Simulation summary

PET-OMat-S (machine-learned potential) run on Mn6GeSi (space group P4/mmm) (remark: not the ground state) finished: polycrystalline shear modulus in the Voigt-Reuss-Hill approximation = 74.37 GPa, VRH-averaged elastic modulus E = 190.1 GPa, elastic stiffness constant C11 = 197.2 GPa, elastic stiffness constant C12 = 131.6 GPa, elastic stiffness constant C13 = 116.6 GPa, elastic stiffness constant C33 = 170.0 GPa
MACE-MPA-0 (machine-learned potential) run on Ni2CuSn (space group No. 225) finished: polycrystalline shear modulus in the Voigt-Reuss-Hill approximation = 27.97 GPa, VRH-averaged elastic modulus E = 79.08 GPa, elastic stiffness constant C11 = 153.3 GPa, elastic stiffness constant C12 = 152.2 GPa, elastic stiffness constant C44 = 90.65 GPa, VRH Poisson's ratio = 0.414
MACE-MPA-0 (machine-learned potential) run on MnNiS2 (space group No. 227) finished: polycrystalline shear modulus in the Voigt-Reuss-Hill approximation = 38.55 GPa, VRH-averaged elastic modulus E = 99.70 GPa, highest Gamma-point phonon wavenumber of the calculated cell = 245.0 cm^-1, energy relative to the ordered R-3m structure = -5.616 meV atom⁻¹
PBE+D3(BJ) run on zinc-blende InP (space group F-43m) finished: polycrystalline shear modulus in the Voigt-Reuss-Hill approximation = 31.42 GPa, VRH-averaged elastic modulus E = 81.22 GPa, elastic stiffness constant C11 = 91.82 GPa, elastic stiffness constant C12 = 51.93 GPa, elastic stiffness constant C44 = 42.61 GPa; vs measured: shear modulus 33 GPa, Young's modulus 89 GPa, C11 102.2 GPa (zinc-blende, single crystal, 298 K, average of three measurements, ultrasound velocity), C12 57.6 GPa (single crystal, 298 K), C44 46 GPa
DFT-PBE run on wurtzite GaAs (space group No. 186) finished: polycrystalline shear modulus in the Voigt-Reuss-Hill approximation = 38.85 GPa, VRH-averaged elastic modulus E = 96.25 GPa, energy difference ΔE with respect to the zincblende phase = 11.05 meV atom⁻¹, VRH Poisson's ratio = 0.239, hardness (Vickers, empirical estimate) = 5.867 GPa, longitudinal wave velocity of the polycrystalline aggregate = 4.755 km s⁻¹; vs measured: GaAs (F-43m): shear modulus 47 GPa (polycrystal, 298 K), Poisson's ratio 0.244 (isotropic average of measured elastic constants), microindentation hardness 721 kgf/mm², or 7.07 GPa, longitudinal speed of sound 5.15 km/s (acoustic velocity for backward Brillouin scattering); GaAs (zincblende, F-43m): Young's modulus 120.4 GPa (isotropic polycrystal average)
PET-OMat-S (machine-learned potential) run on Ti4HCl (space group No. 10) finished: polycrystalline shear modulus in the Voigt-Reuss-Hill approximation = 39.97 GPa, VRH-averaged elastic modulus E = 106.2 GPa
PET-OMat-S (machine-learned potential) run on ZnZrBr6 (space group No. 148) finished: polycrystalline shear modulus in the Voigt-Reuss-Hill approximation = 12.14 GPa, VRH-averaged elastic modulus E = 30.22 GPa, elastic stiffness constant C11 = 31.48 GPa, elastic stiffness constant C12 = 8.23 GPa, elastic stiffness constant C13 = 13.38 GPa, elastic stiffness constant C33 = 51.77 GPa
DFT-PBEsol run on wurtzite-derived β-CuGaO2 finished: polycrystalline shear modulus in the Voigt-Reuss-Hill approximation = 33.23 GPa, VRH-averaged elastic modulus E = 89.63 GPa, VRH Poisson's ratio = 0.348, longitudinal wave velocity of the polycrystalline aggregate = 4.929 km s⁻¹, aggregate shear-wave velocity V_S = 2.377 km s⁻¹